Computed values

Te₄TiZn₂ (I4̄2m) by DFT (LDA) -> volume 29.2 Å³/atom
Cu₂Se₃ (Cmcm), +1.6% isotropic strain within the (010) plane by r2SCAN+rVV10 -> density of states within about 0.2 eV of the Fermi level 0.484 states/eV per atom, energy relative to the unstrained cell 2.208 meV/atom, mean in-plane stress, positive in tension 1.103 GPa
Ag₂MgSe₄Zr (I4̄) by hybrid DFT (HSE06) -> density 4.846 g/cm³, mean distance to the nearest neighbour 2.581 Å, lattice constant a 6.096 Å, lattice constant c 11.94 Å, mean distance from the Zr site to its 4 nearest neighbours 2.540 Å
Co₄Ni₃Pd₂Pt (P4mm) by PBEsol+SOC -> density of states within about 0.2 eV of the Fermi level 1.327 states/eV per atom, largest spin moment on one atom 1.818 μB, largest orbital moment on one atom, in size 0.101 μB
Mg2Cd2ZnS5 (R3m), on the lattice of Mg2Cd2ZnSe5 by hybrid DFT (HSE06) -> calculated band gap 1.79 eV
Bi₂MgN (P6₃/mmc) by AM05 (remark: doubtful) -> density of states within about 0.2 eV of the Fermi level 0.401 states/eV per atom
CoCsH₆Zn (P312), pressure: 3 GPa by optB86b-vdW -> hole mass (harmonic mean over directions) 2.402 m_e
Hf3N2 (R-3c) by revTPSS (remark: doubtful: it includes the strain energy of another functional's geometry) -> formation energy -1.53 eV/atom
BaCrNbO₆Sr (F4̄3m), alternating spin-up and spin-down (001) planes by PBEsol+SOC -> largest spin moment on one atom 2.578 μB, largest orbital moment on one atom, in size 0.037 μB
2H-CuO₂Sc by DFT (PBEsol) -> volume 12.6 Å³/atom; vs experiment: volume 12.78 Å³/atom (200 K, diffraction)
AgTaF6 (P42/mcm) by PET-MAD-S 1.6 (machine-learned potential) -> formation energy -2.98 eV/atom
AlHfN₃Nb (P3̄m1), P3̄m1 ordered phase, 0% dissimilar pairs by hybrid DFT (HSE06) -> calculated band gap 0.00 eV
PtSe (R3̄m) by optB88-vdW -> formation energy -0.18 eV/atom
OSi₂Ti₃ (C2/m) by hybrid DFT (HSE06) -> formation energy -0.99 eV/atom
CO₅PuRb (P6₃/mmc) by hybrid DFT (HSE06) -> calculated band gap 4.48 eV
RhTi₂ (I4/mmm), under uniaxial strain of -1.5% in the [001] direction by DFT (r2SCAN) -> volume 15.1 Å³/atom
FeO₄Se (Cmcm) by r2SCAN+rVV10 (remark: not the ground state) -> volume 11.3 Å³/atom
YLu2TaO7 (Cmcm) by mBEEF -> calculated smallest direct gap 3.719 eV
CrN₅W₃Zr (R3m) by TM -> spin polarisation near the Fermi level 13.26 %, largest spin moment on one atom 2.668 μB
double perovskite Ba₂MgO₆U, +1% isotropic strain within the (111) plane by PBEsol+D4 -> mean electronic relative permittivity 4.387, long-wavelength refractive index (mean over directions) 2.094, birefringence (extraordinary less ordinary index) -0.004
GaYZn₄ (Cmmm) by DFT (PBEsol) -> density 7.015 g/cm³, mean distance to the nearest neighbour 2.629 Å, lattice constant a 5.175 Å, lattice constant b 9.308 Å, lattice constant c 4.129 Å, mean distance from the Zn site to its first shell of neighbours 2.573 Å
Co3IrNi4 (P4/mmm) by MACE-MPA-0 (machine-learned potential) -> shear modulus (Hill average) 116.3 GPa, Young's modulus (Hill average) 300.0 GPa, elastic constant C11 413.9 GPa, elastic constant C12 136.4 GPa, elastic constant C13 179.0 GPa, elastic constant C33 324.9 GPa
HfO₄W (I4̄m2) by DFT (r2SCAN) -> formation energy -2.72 eV/atom
SrSnS2 (Amm2) by AM05 (remark: doubtful: the gap is so narrow that the bands may be crossed or inverted) -> calculated band gap 0.12 eV